Simulation summary

tetragonal SrCa4Ag5 (space group P4/mmm) was studied in optB88-vdW, where its N(E) within ~0.2 eV of EF equals 0.705 states/eV per atom. rhombohedral Mg5Be2Se3Te4 (space group R3m) was studied in HSE06, where its crystallographic density Dx equals 3.876 g/cm3, its mean nearest-neighbour (NN) spacing equals 2.528 Å, its a-axis lattice constant equals 4.227 Å, its lattice constant c equals 73.67 Å and its average distance from the Be site to its 4 nearest neighbors equals 2.498 Å. rhombohedral IrNi6 (space group R-3m) was studied in SevenNet-l3i5 (machine-learned potential), where its C44 equals 75.01 GPa, its Poisson's ratio (Voigt–Reuss–Hill average) equals 0.323, its longitudinal wave velocity of the polycrystalline aggregate equals 5.606 km s⁻¹, its aggregate shear-wave velocity VS equals 2.868 km s⁻¹ and its Debye temperature derived from elastic moduli equals 422.6 K. Within r2SCAN, MoRu12 (space group Im-3) (-0.75% biaxial strain in the (001) plane) is found to have a cell volume per atom of 14.1 Å3/atom. Within PET-OMat-S (machine-learned potential), tetragonal Hf2Ir2Co2InSi (space group P-4m2) is found to have a C44 of 29.65 GPa, a Poisson's ratio (Voigt–Reuss–Hill average) of 0.389, a longitudinal wave velocity of the polycrystalline aggregate of 4.085 km s⁻¹, an aggregate shear-wave velocity VS of 1.741 km s⁻¹ and a Debye temperature derived from elastic moduli of 233.3 K. tetragonal RhPdIn2 (space group P4/mmm) (initial space group P4/mmm, form 1) was studied in PET-OMat-S (machine-learned potential), where its modulus of rigidity (Hill average) equals 30.21 GPa, its VRH Young's modulus equals 83.90 GPa, its C11 equals 147.5 GPa, its C12 equals 106.8 GPa, its C13 equals 120.4 GPa and its C33 equals 138.5 GPa. Within MACE-MPA-0 (machine-learned potential), tetragonal thallium monoselenide (space group I4/mcm) (remark: without LO-TO splitting) is found to have an ω_max(Γ) of 184 1/cm. CaPdSnGe (space group R3m) (on the lattice of CaPdGaGe) was studied in revTPSS, where its computed band gap equals 0.00 eV. Within HSE06+D3(BJ), triclinic C12H4I4O2S4 (space group P-1) (at p = 1.5 GPa) is found to have a cell volume per atom of 15.2 Å3/atom. In the lab, C12H4I4O2S4 (P-1) at ambient pressure shows a volume of 17.76 Å³/atom (300 K, diffraction). Within PET-OMat-S (machine-learned potential), tetragonal Ti3RuCoCu (space group I4/mmm) ((001)-plane biaxial strain: +0.75%) is found to have a cell volume per atom of 14.3 Å3/atom. Within rSCAN, TlGeSbBr6 (space group P312) is found to have an enthalpy of formation of -0.82 eV atom⁻¹. Within r2SCAN, Ba4Ga (space group I4/m) is found to have a C33 of 31.36 GPa, a C44 of 7.81 GPa, a Poisson's ratio (Voigt–Reuss–Hill average) of 0.269, a longitudinal wave velocity of the polycrystalline aggregate of 2.219 km s⁻¹, an aggregate shear-wave velocity VS of 1.247 km s⁻¹ and a Debye temperature derived from elastic moduli of 111.2 K. Within PBEsol, In3Al2B2N7 (space group I4mm) (at 3 GPa) is found to have a cell volume per atom of 10.0 Å3/atom. monoclinic Mg5MnS6 (space group C2/m) was studied in PBEsol+DMFT, where its largest paramagnetic-state d-shell local moment at long times equals 4.793 μB and its max. instantaneous d moment equals 4.814 μB. Within HSE06, tetragonal TlInAl2Po4 (space group P4/nbm) is found to have a ΔE relative to the I422 configuration of 0.222 meV per atom. TaZrSe2 (space group P63/mmc) was studied in PBEsol (remark: without LO-TO splitting), where its ω_max(Γ) equals 292 1/cm. tetragonal Sc2CoPb (space group P4/mmm) was studied in MACE-MPA-0 (machine-learned potential), where its enthalpy of formation equals -0.34 eV atom⁻¹. Within rSCAN, orthorhombic TaNiGa (space group Cmcm) (remark: doubtful: it includes the strain energy of another functional's geometry) is found to have a relative energy E_rel (reference: F-43m structure) of 76.90 meV per atom. Within LDA, monoclinic Sc3Ni4Zn2 (space group C2/m) (lattice fixed to that of Sc3Pd4Zn2) is found to have a N(E) within ~0.2 eV of EF of 0.674 states/eV per atom. orthorhombic SrYMg4Pd2 (space group Amm2) was studied in r2SCAN, where its cell volume per atom equals 23.4 Å3/atom. hexagonal Sc5Sb3S (space group P63/mcm) was studied in PBEsol, where its enthalpy of formation equals -1.23 eV atom⁻¹. orthorhombic MgZnS2 (space group Pmc21) (uniaxial [010] strain of -3.6%, laterally clamped) was studied in HSE06, where its computed band gap equals 3.88 eV. tetragonal Y5NiSe4 (space group I4/m) was studied in HSE06, where its cell volume per atom equals 23.6 Å3/atom. Within PET-OMat-S (machine-learned potential), monoclinic Ba3Ag2P4 (space group C2/m) is found to have a cell volume per atom of 25.8 Å3/atom. Within SevenNet-l3i5 (machine-learned potential), CsBH2F2 (space group P-4m2) (Pmm2 order with 0% unlike pairs) is found to have a ΔE relative to the Imm2 configuration of -6.534 meV per atom. Within PET-OMAD-S (machine-learned potential), CuTi2Sb3 (space group P-4m2) (on the lattice of CuTa2Sb3) is found to have a C44 of 45.88 GPa, a Poisson's ratio (Voigt–Reuss–Hill average) of 0.310, a longitudinal wave velocity of the polycrystalline aggregate of 4.449 km s⁻¹, an aggregate shear-wave velocity VS of 2.333 km s⁻¹ and a Debye temperature derived from elastic moduli of 290.0 K. tetragonal calcium dihydride (space group P42/mnm) was studied in r2SCAN, where its computed band gap equals 3.30 eV. tetragonal Tl2FeSnTe4 (space group I-42m) was studied in HSE06, where its computed band gap equals 1.19 eV. Within PBEsol, monoclinic Ba2Y2O5 (space group C2/m) (lattice fixed to that of Ba2Sc2O5) is found to have an onset of the high-absorption region (α ≥ 10/μm) of 4.450 eV, an optical reflectance for 589 nm light of 13.91 %, an optical constant n at 589 nm of 2.190, an optical extinction coefficient at a wavelength of 589 nm of 0.000, an optical constant n at 193 nm of 2.616 and an optical extinction coefficient at a wavelength of 193 nm of 0.978. Within MACE-MPA-0 (machine-learned potential), tetragonal Nb3Pd4 (space group I4/mmm) is found to have a C11 of 192.2 GPa, a C12 of 196.9 GPa, a C13 of 141.2 GPa, a C33 of 261.6 GPa and a C44 of 70.58 GPa. Within PET-MAD-S 1.6+D3(BJ) (machine-learned potential), triclinic C30H32N2O2 (space group P-1) (at p = 1 GPa) is found to have a cell volume per atom of 8.0 Å3/atom. As measured, C30H32N2O2 (P-1) at ambient pressure has a volume of 9.14 Å³/atom (293 K, diffraction). cubic Sn3InN (space group Pm-3m) was studied in PET-OMAD-S (machine-learned potential) (remark: without LO-TO splitting), where its ω_max(Γ) equals 109 1/cm.